First-principles data

- In2TeSe in P-6m2: HSE06+D3 calculated direct gap Eg,dir 0.717 eV
- ZrRu2Si in Fm-3m: HSEsol calculated direct gap Eg,dir 0.988 eV
- PtSSe in R-3m, +3.6% shear strain between [1-100] and [0001]: sX-LDA (remark: doubtful: the gap is so narrow that the bands may be crossed or inverted) calculated direct gap Eg,dir 0.895 eV
- HfO2 in P42/nmc, at 7.5 GPa: MVS calculated direct gap Eg,dir 5.676 eV [measured: HfO2 (monoclinic, P21/c) at ambient pressure: smallest direct gap 5.61 eV (powder, 300 K, diffuse reflectance)]
- CaY2S3O in Cm: DD-r2SCANH calculated direct gap Eg,dir 4.323 eV
- CuCdAlS3 in Cm: DFT (PBEsol) calculated direct gap Eg,dir 0.717 eV
- TiNI in P4/nmm: LDA+U calculated direct gap Eg,dir 0.328 eV
- InGa3Al3P7 in R3m, fixed InGa3Al3As7 cell: DFT (r2SCAN) calculated direct gap Eg,dir 1.129 eV